Sc₂YAlO₆ (No. 146); PBE0; theoretical band gap Eg 6.95 eV
LiBaAs (No. 187), +2.4% biaxial strain in the (0001) plane; DFT (PBEsol); theoretical band gap Eg 0.49 eV
CoAg (No. 164), on the lattice of CoCu; LAK; theoretical band gap Eg 0.00 eV
SrCo₂As₂ (No. 139), +4.5% shear strain between [001] and [110]; DFT (PBE); theoretical band gap Eg 0.00 eV
MgSnO2 (Pmn21); hybrid DFT (HSE06); theoretical band gap Eg 1.69 eV
In3GaP4 (P-43m), on the lattice of In3GaAs4; HSEsol; theoretical band gap Eg 0.57 eV [experiment: In0.75Ga0.25P (P63mc): band gap 1.6 eV (nanostructure, 10 K, photoluminescence assigned to band-to-band emission)]
C15 LaIr₂, +1.2% uniaxial strain along [110]; DFT (PBE); theoretical band gap Eg 0.00 eV [experiment: unstrained LaIr2 (Fd-3m): band gap 0 eV (a metal, no gap)]
In₂GeSiO₇ (No. 8); PW91; theoretical band gap Eg 2.46 eV
HfSnS2Se2 (P3m1), +1.5% biaxial strain in the (0001) plane; r2SCAN+rVV10; theoretical band gap Eg 1.01 eV
HfZrN₂ (No. 123), +1.6% biaxial strain in the (001) plane; PW91; theoretical band gap Eg 0.00 eV
luzonite Ga3AlAs4 (P-43m), +2.4% biaxial strain in the (001) plane; GW (G₀W₀@PBE); theoretical band gap Eg 1.17 eV [experiment: Ga0.75Al0.25As (alloy, F-43m): band gap 1.81 eV (film, 300 K, direct, reflectivity)]
Si2N2O (Cmc21); DFT (r2SCAN); theoretical band gap Eg 5.55 eV
ScCrFeCoO₆ (No. 146), +0.75% shear strain between [1-100] and [0001]; hybrid DFT (HSE06); theoretical band gap Eg 3.07 eV
CuZnS₂ (No. 26), -1.5% uniaxial strain along [100]; DFT (PBE); theoretical band gap Eg 0.00 eV
ZrTiO₄ (No. 8), +1.6% uniaxial strain along [010], other dimensions held; DFT (PBEsol); theoretical band gap Eg 3.05 eV [experiment: unstrained ZrTiO4 (alloy, Pbcn): band gap 3.65 eV (diffuse reflectance at room temperature)]
Bi₂TiAlO₆ (No. 123); PBEsol+U; theoretical band gap Eg 0.00 eV